First-principles data

We ran LAK on the (110) facet of B1 strontium selenide (8.8 Å thick layer) (remark: doubtful: it includes the strain energy of another functional's geometry) and found that its surface energy σ is 0.8 J m⁻².
When Cd2ZnMg4O7 (Cm) is calculated with SevenNet-l3i5 (machine-learned potential), the mean atomic volume is 11 Å^3/atom.
We ran GGA-PBEsol on K2NaAlF6 (Fm-3m) and found that its calculated max. energy gap near EF is 7.023 eV and its calculated electronic gap between occupied and empty levels is 7.023 eV.
When the (001) facet of β-iron monoboride (Pnma) (4.0 Å thick layer) is calculated with GGA-PBE, the electronic density of states near the Fermi level (within about 0.2 eV) is 0.375 states/eV per atom, the spin polarisation of the electronic states near the Fermi level is -40.75 % and the largest atomic spin magnetic moment is 2.337 Bohr magnetons.
We ran PBE+D4 on the (110) surface of zinc-blende InP (F-43m) (6.2 Å film) (remark: doubtful: it includes the strain energy of another functional's geometry) and found that its surface energy σ is 0.9 J m⁻². As measured, it has a surface energy of 0.86 J/m² ((110) face, fracture surface energy).
We ran HSE on rhombohedral aluminium carbide and found that its calculated max. energy gap near EF is 2.152 eV and its calculated electronic gap between occupied and empty levels is 2.152 eV. When Al4C3 (R-3m) is measured, the band gap is 2.3 eV (single crystal, optical absorption).
When a neutral tantalum interstitial (Ta(i)) in wolframite indium tantalate (P2/c) (supercell size: 24 atoms) is calculated with GGA-PBE (remark: doubtful: the moment doesn't fit the electron count, so bands are partly filled on this k-mesh), the net magnetic moment of the simulation cell (spin only) is 0.637 Bohr magnetons and the largest atomic spin magnetic moment is 0.212 Bohr magnetons.
We ran GGA-PBEsol on aluminium sulfide (R-3c) and found that its calculated max. energy gap near EF is 2.401 eV and its calculated electronic gap between occupied and empty levels is 2.401 eV. Measurements on Al2S3 (wurtzite) find a band gap of 4.1 eV (298 K).
When Cr3Si-type triniobium aluminide is calculated with GGA-PBE, the electronic density of states near the Fermi level (within about 0.4 eV) is 1.280 states/eV per atom.
We ran GGA-PBEsol on an antimony atom occupying a germanium lattice site (Sb(Ge)) in Ni2ThGe2 (I4/mmm) (doped with 25% antimony, biaxially strained by +0.75% in the ordered crystal's own (001) plane) and found that its unit-cell parameter a is 4.165 Å, its unit-cell edge length c is 9.815 Å, its ⟨dNN⟩ (dopant site, 5-fold coordination) is 2.566 Å and its change in cell volume per atom is 2.979 %.
When PtPdCo6Si8 (R3) is calculated with r2SCAN+rVV10, the electronic density of states near the Fermi level (within about 0.4 eV) is 0.339 states/eV per atom.
When neutral interstitial oxygen (O(i)) in chalcopyrite zinc germanium arsenide (32 atoms per supercell, pure elements as reference) is calculated with GGA-PBE, the formation energy is -1.1 eV.
When the (11-20) facet of Ba2PCl (R-3m) (4.6 Å thick layer) is calculated with r²SCAN, the valence band maximum below the vacuum level is 3.0 eV.
We ran GGA-PBE on TlSe-type thallium indium diselenide and found that its me* is 0.40 mₑ.
When a sheet of gallium(II) selenide (biaxial strain ε∥ = +2%) is calculated with r²SCAN, the electron affinity χ is 3.9 eV.
When Sn4In3AlSr4 (P3m1) is calculated with PET-MAD-S 1.6 (machine-learned potential), the bulk elastic modulus is 37 GPa.
We ran SCAN on a sheet of Bi2SbAsSe3Te3 (remark: doubtful) and found that its valence band maximum below the vacuum level is 5.6 eV.
We ran GGA-PBEsol on the (100) facet of SiWO4 (Cmmm) (12.7 Å thick layer) and found that its mean NN distance is 1.818 Å, its slab thickness d between the centres of the outermost atoms is 12.26 Å and its minimum interatomic distance is 1.659 Å.
We ran PET-OMAD-S (machine-learned potential) on the (010) surface of In2GaAlAs4 (Cm) (6.3 Å film) and found that its surface energy σ is 0.6 J m⁻².
When VZr2N3 (P-3m1) is calculated with PET-OMat-S (machine-learned potential), the C44 is 161.2 GPa, the Poisson's ratio νH in the Hill approximation is 0.274, the aggregate compressional wave velocity VP is 7.648 km s⁻¹, the isotropic aggregate VS is 4.266 km s⁻¹ and the ΘD (elastic) is 634.5 K.
We ran r²SCAN on Sn2GeSiO8 (Imm2) and found that its unit-cell parameter a is 6.423 Å, its cell parameter along the b axis is 6.461 Å and its unit-cell edge length c is 5.992 Å.
When indium(III) arsenide (Imm2) (at a (110) biaxial strain of +3%) is calculated with GGA-PBE, the unit-cell parameter a is 4.283 Å, the cell parameter along the b axis is 4.496 Å and the unit-cell edge length c is 6.359 Å.
When the (110) facet of SnSi2 (Imma) (3.9 Å slab, dangling bonds saturated with H) is calculated with GGA-PBE, the electron affinity χ is 2.8 eV.
When Al4GaAsSb4 (P1) is calculated with GGA-PBE (remark: doubtful: it relaxed to a cell whose proportions differ from the given one's by over 8%), the me* is 0.07 mₑ.
When BaSrTe2O6 (Pm) is calculated with GGA-PBEsol, the ΘD (elastic) is 234.3 K.
When AgNiY2Mg (Cmmm) is calculated with GGA-PBEsol, the unit-cell parameter a is 10.68 Å, the cell parameter along the b axis is 11.15 Å, the unit-cell edge length c is 3.611 Å, the crystallographic density Dx is 5.692 g/cc, the mean NN distance is 2.785 Å and the Ag–neighbour distance averaged over the 9 closest atoms is 3.023 Å.
We ran GGA-PBEsol on the (100) facet of Mo2W3Nb2 (C2/m) (4.9 Å thick layer) and found that its WF is 4.0 eV.
We ran GGA-PBEsol on Nb2CN (R-3m) and found that its calculated bandgap energy is 0.0 eV.
When a sheet of ScSbSe2Te (R3m) (2 layers) is calculated with SCAN (remark: doubtful), the valence band maximum below the vacuum level is 3.8 eV.
When W2Ti (Fmmm) is calculated with GGA-PBE, the formation energy per atom is 0.0 eV per atom.
When Ni6AuCu2Sn3 (P-3m1) is calculated with MACE-MPA-0 (machine-learned potential), the mean atomic volume is 14 Å^3/atom.
We ran GGA-PBE on cobalt (Fm-3m) and found that its bulk elastic modulus is 248 GPa. Measurements on it find a bulk modulus of 182 GPa (300 K).